At the DFT (PBE) level, Ge3N8Sn3 (Pm) ((001) in-plane biaxial strain of +3%) shows a theoretical minimum direct band gap of 0.693 eV.
At the DFT (PBE) level, CuGa5Se8 (P-42m) shows a volume of 24.9 Å^3/atom.
At the DFT (PBE) level, Cu2MgO4V (P-6m2) shows a volume of 11.7 Å^3/atom.
According to GW (G0W0@PBEsol), ZrSiC2 (P63mc) (+1% biaxial strain in the (0001) plane) has a theoretical minimum direct band gap of 1.250 eV.
According to PET-OMat-S (machine-learned potential), NiO4W (P2/c) has a volume of 11.2 Å^3/atom. When it is measured, the volume is 10.65 Å³/atom (diffraction).
At the PET-OMat-S (machine-learned potential) level, GaSe2Tl (I4/mcm) shows a volume of 27.6 Å^3/atom. Measurements on it find a volume of 26.01 Å³/atom (diffraction).
According to DFT (r2SCAN), Au3In3Ti2 (Amm2) (at 6 gigapascals) has a density of states within about 0.2 eV of the Fermi energy of 0.567 states/eV per atom.
According to hybrid DFT (HSE06), a two-dimensional (2D) nanosheet of As2Se3 has an ionisation energy of 5.89 eV.
According to DFT (PBEsol), O4TiW (Cmmm) has a ΔHf of -2.52 eV per atom.
According to DFT (PBE), S2TlY (R-3m) has a me* of 1.13 mₑ.
According to PBE+D3(BJ), ReS3TeW (P3m1) has a volume of 19.0 Å^3/atom.
According to rigid-ion Morse (force field), O9Sn2Sr3Zr (Cmmm) has a bulk modulus B of 163 GPa.
According to DFT (r2SCAN), wurtzite AlP (P6_3mc) has an elastic modulus C33 of 186.6 GPa, an elastic modulus C44 of 41.10 GPa, a Hill-averaged Poisson ratio of 0.266, a hardness (Vickers, empirical estimate) of 7.570 GPa, a longitudinal sound velocity vl (polycrystalline) of 8.197 km s⁻¹ and a shear sound speed (polycrystalline) of 4.628 km s⁻¹. In experiments on AlP (F-43m), the microindentation hardness is 5.5 GPa.
According to PET-OMAD-S+D3(BJ) (machine-learned potential), Cd3Se4Zn (P2_1) (+1.5% [001] uniaxial strain) has a volume of 25.8 Å^3/atom.
According to rev-vdW-DF2, F2Ge2O (C2/m) ((001) in-plane biaxial strain of -1.5%) has a ΔE vs. the undeformed cell of 1.218 meV per atom and a mean in-plane stress σ∥ (positive = tensile) of -0.425 GPa.
At the DFT (r2SCAN) level, Cl6K3MnNa (R-3c) (magnetic ordering: ferromagnetic) shows a highest spin magnetic moment among all atomic sites of 4.479 Bohr magnetons.
At the DFT (LDA) level, GeMg2O6Si (R3) ((0001) in-plane biaxial strain of +1.5%) shows a ΔE vs. the undeformed cell of 6.131 meV per atom and a mean in-plane stress σ∥ (positive = tensile) of 7.483 GPa.
At the DFT (PBEsol) level, Al3PAs2 (P3m1) (at 4 GPa) shows a ΔV/V of -4.605 %.
At the DFT (PBEsol) level, TlGaSeTe (Fmmm) (+0.8% uniaxial strain along [100]) (remark: doubtful: the k-points may have missed a band edge, or a crossing of bands) shows a theoretical electronic band gap of 0.20 eV.
At the PET-OMat-S (machine-learned potential) level, HfNiSi4Ti2 (Pm) shows a volume of 14.8 Å^3/atom.
According to DFT (r2SCAN), Pb2BiNbO6 (P4/mmm) has a density of states within about 0.2 eV of the Fermi energy of 0.173 states/eV per atom.
At the GFN1-xTB (tight binding) level, Nb7V (P2/m) (+1.6% [010] uniaxial strain) shows a volume of 17.7 Å^3/atom.
At the RPBE level, Cd3Ga2Pt3 (Pmm2) shows a density of states within about 0.2 eV of the Fermi energy of 0.317 states/eV per atom.
At the DFT (PBE) level, Sr14Fe3As12 (R3) shows a ΔHf of -0.91 eV per atom.
According to DFT (PBE), Co9NbTaTi (P4mm) has a volume of 11.8 Å^3/atom.
At the DFT (r2SCAN) level, GeSiW (C2/m) ((010) in-plane biaxial strain of +1.2%) shows a maximum distance from Ge to its first-shell neighbors of 2.823 angstrom and an ε⊥ (normal to the (010) plane) of -0.599 %.
According to DFT (PBEsol), rock-salt PbSe (Fm-3m) has a ΔHf of -0.54 eV per atom. Experiment gives it a formation enthalpy of -99.997 kJ/mol, or -0.5182 eV/atom.
According to DFT (PBE), Zr4Al2CN (P312) (remark: doubtful: it includes the strain energy of another functional's geometry) has a ΔE vs. P-3m1 order of -17.42 meV per atom.
At the GFN1-xTB (tight binding) level, cooperite (PtS) ((100) in-plane biaxial strain of +3%) shows a min. optical phonon freq. at Γ (imag. as negative) of 69.58 cm^-1.
According to RPBE, a sheet of VSnSe3S (-1.6% biaxial strain in its plane) has a net spin moment of 0.16 μ_B/atom.
At the DFT (PBEsol) level, InSbNi2O6 (R3) (remark: doubtful: the gap is so narrow that the bands may be crossed or inverted) shows a theoretical electronic band gap of 0.14 eV.
At the PBE+D3(BJ) level, W4S7Se (P3m1) shows a cell length a of 3.169 angstrom, a lattice parameter c of 24.44 angstrom, a ρ of 8.114 g/cm³, a mean nearest-neighbour distance of 2.419 angstrom, a shortest bond length from W to its first coordination sphere of 2.403 angstrom and a maximum distance from W to its first-shell neighbors of 2.522 angstrom.